Computed values

Crystal & Symmetry & Case & Method & Remark & Result & lab value \\
\hline
Mg$_{3}$P$_{2}$ & Pn$\bar{3}$m, No. 224 & - & r2SCAN+D3(BJ) & without LO-TO splitting & ω$_{max}$(Γ) 398 cm^-1 & - \\
alpha-BiI & C2/m & started as C2/m (form 2) & PBE+D3(BJ) & - & formation energy -0.5 eV per atom & - \\
As$_{3}$Ga$_{3}$In$_{2}$P$_{2}$ & Cm, No. 8 & biaxially strained by +0.5% in the (010) plane & HSE06@PBE & - & calculated VBM–CBM gap 1.1 eV & - \\
beta-quartz O$_{2}$Si & - & +3.6% [0001]/[11$\bar{2}$0] shear strain & CHGNet 0.3.0 (machine-learned potential) & - & E$_{strained}$ − E$_{unstrained}$ 1.417 meV atom⁻¹; stress in shear 1.131 GPa & - \\
Cu2SnGeO6 & R3 & - & DFT (PBE) & - & formation energy -1.1 eV per atom & - \\
Li2NiMn3O8 & R3m & - & vdW-DF-cx & - & magnetic moment per atom 0.5 μB per atom & LiNi0.5Mn1.5O4 (alloy, spinel): saturation moment per atom = 0.469 μB (4.2 K) \\
BaCd$_{2}$S$_{3}$ & Cmmm, No. 65 & - & DFT (PBEsol) & - & atomic volume 27 A^3/atom & - \\
Co & Fm$\bar{3}$m, No. 225 & - & DFT (PBEsol) & - & magnetic moment per atom 1.6 μB per atom & saturation moment per atom = 1.7 μB (close-packed cubic) \\
Bi$_{2}$FeO$_{6}$Ru & R3, No. 146 & biaxially strained by -2% in the (0001) plane & r2SCAN meta-GGA & - & magnetic moment per atom 0.5 μB per atom & - \\
trigonal Se & P3$_{2}$21, No. 154 & biaxially strained by +0.8% in the (10$\bar{1}$0) plane & PET-OMat-S+D3(BJ) (machine-learned potential) & - & atomic volume 25 A^3/atom & unstrained Se (P3121): volume = 26.10 Å³/atom (diffraction) \\
CrGaGeMn$_{5}$ & Amm2, No. 38 & +5.4% [001]/[010] shear strain & SCAN & doubtful & N(E) within ~0.2 eV of E$_{F}$ 0.645 states/eV per atom; spin polarisation in the vicinity of the Fermi level -16.89 %; highest spin magnetic moment among all atomic sites 2.738 μ_B & - \\
ordered SnS$_{0.5}$Se$_{1.5}$ & P$\bar{3}$m1, No. 164 & pressurized to 1.5 GPa & MACE-MPA-0+D3(BJ) (machine-learned potential) & - & atomic volume 23 A^3/atom & - \\